DFT results

MACE-MPA-0+D3(BJ) (machine-learned potential) gives orthorhombic Ga₂InN₃ in No. 44 an atomic volume of 13 Å^3/atom. PET-MAD-S 1.6 (machine-learned potential) predicts that trigonal AlNbTiC in No. 164 has an atomic volume of 14 Å^3/atom. DFT (r2SCAN) gives LiSnVO4 in Imma a magnetic moment of 0.0 μB/atom. DFT (PBE) predicts that a freestanding sheet of TiGePTe₂ (in-plane strain: +1%, biaxial) has a D(E) averaged from about 0.2 eV below to about 0.2 eV above E_F of 0.427 states/eV per atom. DFT (r2SCAN) gives VNb2TaO8 in Cmm2 a D(E) averaged from about 0.4 eV below to about 0.4 eV above E_F of 0.302 states/eV per atom, a spin polarization around the Fermi energy of 69.24 % and a largest atomic spin magnetic moment of 2.306 μ_B. PET-MAD-S 1.6 (machine-learned potential) gives δ-TiH2 in Fm-3m (+1.2% uniaxial strain along [111]) (remark: without LO-TO splitting) a highest Γ-point phonon frequency of 1328 1/cm. DFT (PBE) gives trigonal Zr₃Si₅C₈ in No. 156 (-1% strain applied along the [0001] axis) (remark: doubtful) a mean high-frequency relative permittivity of 12.94 and a n_∞ (orientational average) of 3.597. PBE+D3(BJ) gives orthorhombic InB₃N₃P in No. 25 an atomic volume of 12 Å^3/atom. DFT (PBEsol) gives rhombohedral HfBaO₂ in No. 160 a density of 7.340 g/cm³, an avg. NN distance r_NN of 2.144 Å, a unit cell dimension a of 3.653 Å, a cell length c of 20.43 Å and a mean Ba-site bond distance (CN = 3) of 2.587 Å. MACE-MPA-0 (machine-learned potential) predicts that BiAlO3 in R3m (+2.4% biaxial strain in the (0001) plane, other dimensions held) has an energy difference ΔE with respect to the unstrained lattice of 13.93 meV/atom and a mean biaxial stress (tension positive) of 7.507 GPa. DFT (PBEsol) gives FePd in R-3m (at 1.5 GPa) an atomic volume of 13 Å^3/atom. HSE06@PBE predicts that thortveitite-type In2Ge2O7 in C2/m has a calculated E_g (direct) of 3.760 eV. In experiments on In2Ge2O7 (C2/m), the band gap is 4.43 eV. DFT (PBE) predicts that orthorhombic Sn₂Mn₅Ti in No. 38 (ε_biax = -1.5% in the (100) plane) (remark: doubtful) has a D(E) averaged from about 0.2 eV below to about 0.2 eV above E_F of 0.746 states/eV per atom, a spin polarization around the Fermi energy of -11.24 %, a largest atomic spin magnetic moment of 2.216 μ_B, an energy difference ΔE with respect to the unstrained lattice of 5.672 meV/atom and a mean biaxial stress (tension positive) of -4.126 GPa. HSE06@PBE gives monoclinic NbTa₃N₄O₄ in No. 8 (ε_biax = -2% in the (100) plane) a calculated E_g (direct) of 3.655 eV. DFT (PBE) predicts that galena (lead sulfide) (ε_biax = +0.75% in the (001) plane) has an atomic volume of 27 Å^3/atom. Experiment gives unstrained PbS (Fm-3m) a volume of 25.98 Å³/atom (200 K, diffraction). RPBE+D3 predicts that monoclinic Al₃CuAg in No. 8 (+2.4% strain applied along the [100] axis) has a D(E) averaged from about 0.2 eV below to about 0.2 eV above E_F of 0.328 states/eV per atom. DFT (PBE) predicts that tetragonal ordered Ge₀.₉Si₀.₁ in No. 119 has an elastic stiffness coefficient c44 of 54.12 GPa, a VRH Poisson's ratio of 0.197, an empirically predicted hardness H_V of 6.836 GPa, a longitudinal acoustic velocity (polycrystalline average) of 5.016 km s⁻¹, a speed of sound (shear waves, polycrystal) of 3.081 km s⁻¹ and a Debye temperature Θ_D from the average sound velocity of 352.2 K. DFT (PBEsol) gives trigonal Mg₃SeTe₂ in No. 156 (ε_biax = +1% in the (0001) plane) an ε(0) of 8. MACE-MPA-0 (machine-learned potential) gives rhombohedral MoV₂NbS₆ in No. 146 (ε_biax = +1% in the (0001) plane) an energy difference ΔE with respect to the unstrained lattice of 0.874 meV/atom and a mean biaxial stress (tension positive) of 0.793 GPa. optB88-vdW predicts that Ge2BiSbTe5 in R3m (remark: doubtful: the gap is so narrow that the bands may be inverted) has a hole conductivity effective mass (directional harmonic mean) of 0.321 m₀. MS2 predicts that a freestanding sheet of tungsten disulfide has a valence band maximum below the vacuum level of 5.8 eV. PET-OMat-S (machine-learned potential) predicts that hexagonal AlHf in No. 187 has an atomic volume of 20 Å^3/atom. rev-vdW-DF2 predicts that rhombohedral Pb₄SnSeTe₄ in No. 160 has an atomic volume of 33 Å^3/atom. DFT (r2SCAN) predicts that Ba2NbSnO6 in P4/mmm has a density of 6.852 g/cm³, an avg. NN distance r_NN of 2.228 Å, a unit cell dimension a of 5.852 Å, a cell length c of 4.120 Å and a mean Nb-site bond distance (CN = 6) of 2.055 Å.